DFT results

With PET-OMat-S (machine-learned potential), we obtain for ZnO (zinc(II) oxide) (F-43m, cubic) (-3% strain applied along the [111] axis) (remark: without LO-TO splitting) a maximum zone-center phonon frequency (no LO-TO splitting) of 371 cm^-1. In experiments on unstrained ZnO (P63mc), the highest zone-centre phonon is 551.7 cm⁻¹ (single crystal, 10 K, inelastic neutron scattering).
With PW91, we obtain for WMoZn12 (R-3m) (-1.5% biaxial strain in the (0001) plane) a magnetization M of 0.03 μ_B/atom.
Calculations on SnHf2SiO8 (I-4m2, tetragonal) (+3% (001) biaxial strain, out-of-plane dimension fixed) with DFT (LDA) yield a ΔE vs. the undeformed cell of 27.73 meV/atom and a mean in-plane stress (negative in compression) of 12.21 GPa.
Calculations on Fe17Gd2C (C2/m, monoclinic) with PBE+U yield an a-axis length of 9.610 Å, a b-axis length of 8.621 Å, a cell parameter along the c axis of 6.432 Å and a β angle of the conventional unit cell of 98.50 degrees.
Calculations on Au8SbAs3 (Amm2, orthorhombic) with DFT-PBE yield a V/N of 20.1 Å³/atom.
Calculations on AlGa3N4 (R-3m, rhombohedral) (+0.75% isotropic strain within the (0001) plane) with PET-OMat-S (machine-learned potential) yield a ΔE vs. the undeformed cell of 1.794 meV/atom and a mean in-plane stress (negative in compression) of 4.016 GPa.
Calculations on Ni3PtGeSi3 (Pm, monoclinic) with DFT-PBE yield a density of states at the Fermi level of 0.315 states/eV per atom.
Calculations on moschelite (HgI) (I4/mmm) (+1.5% uniaxial strain along [100]) with BLYP+D3(BJ) yield a ΔE vs. the undeformed cell of 0.383 meV/atom and a tension-positive uniaxial stress of 0.265 GPa.
Calculations on Ga2Al2P2AsSb (Cm, monoclinic) (-0.5% isotropic strain within the (100) plane) with DFT-PBEsol yield a directionally averaged hole effective mass (harmonic mean) of 0.193 m₀, a ΔE vs. the undeformed cell of 0.620 meV/atom and a mean in-plane stress (negative in compression) of -0.800 GPa.
With DFT (r2SCAN), we obtain for GaIn2Te2Se (Immm, orthorhombic) a V/N of 27.1 Å³/atom.
With PBE+D3, we obtain for BaCsSb4 (Pm, monoclinic) (-1% isotropic strain within the (100) plane) a calculated VBM–CBM gap of 0.00 eV.
With hybrid DFT (HSE06), we obtain for Cu2InGaO4 (P-3m1) (-1.2% biaxial strain in the (0001) plane) a calculated lowest direct bandgap of 2.814 eV.